Within rev-vdW-DF2, hexagonal RbSn2AsBr2 (space group P-6m2) is found to have a formation energy of -0.87 eV per atom.
orthorhombic ordered Ga1.5Al0.5NAs (space group Cmm2) was studied in DFT-LDA (remark: doubtful: it includes the strain energy of another functional's geometry), where its formation energy equals -0.36 eV per atom.
Within r2SCAN meta-GGA, Hg7SeSTe5 (space group Cm) (remark: doubtful) is found to have a formation energy of -0.19 eV per atom.
Within GGA-PBEsol, orthorhombic KTaO3 (space group Cmcm) is found to have a formation energy of -2.50 eV per atom. When KTaO3 (perovskite, Pm-3m) is measured, the formation enthalpy is -2.919 eV/atom (powder, calorimetry).
Within PBE+D2, MnSi (space group F-43m) (remark: doubtful: it includes the strain energy of another functional's geometry) is found to have a formation energy of 0.79 eV per atom. Experiment gives MnSi (P213) a formation enthalpy of -60 kJ/mol.
hexagonal Ti2CN (space group P-6m2) was studied in PET-OMAD-S (machine-learned potential), where its formation energy equals -1.24 eV per atom.
Within SevenNet-0 (machine-learned potential), Sr2ZrSnO6 (space group C2/m) is found to have a formation energy of -2.78 eV per atom.
Within GGA-PBEsol, RuCoNi (space group P3m1) is found to have a formation energy of 0.16 eV per atom.
Within DFT-LDA, orthorhombic VHfSi2 (space group Pmmm) is found to have a formation energy of -0.38 eV per atom.
cubic HfO2 (space group Fm-3m) was studied in GGA-PBE (remark: doubtful: it includes the strain energy of another functional's geometry), where its formation energy equals -3.45 eV per atom. Measurements on HfO2 (phase not stated) find a formation enthalpy of -1140 kJ/mol (298 K).
Mg2CdPb (space group Pmm2) was studied in MACE-MPA-0 (machine-learned potential), where its formation energy equals -0.05 eV per atom.
Within GGA-PBEsol, SnO2 (space group P3221) is found to have a formation energy of -1.38 eV per atom. When SnO2 (tetragonal, P42/mnm) is measured, the formation enthalpy is -580.7 kJ/mol, or -2.006 eV/atom (298 K).
Within DFT-LDA, Ru3Rh (space group R-3m) (remark: doubtful: it includes the strain energy of another functional's geometry) is found to have a formation energy of 0.11 eV per atom.
rhombohedral ordered Sn0.2Ge0.2Si0.6 (space group R3m) was studied in PET-OMat-S (machine-learned potential), where its formation energy equals 0.11 eV per atom.
rhombohedral ordered In0.6Ga0.4P0.6As0.4 (space group R3m) was studied in GGA-PBEsol, where its formation energy equals -0.24 eV per atom.
cubic VCo2Si (space group Fm-3m) was studied in WC (remark: doubtful: it includes the strain energy of another functional's geometry), where its formation energy equals -0.47 eV per atom.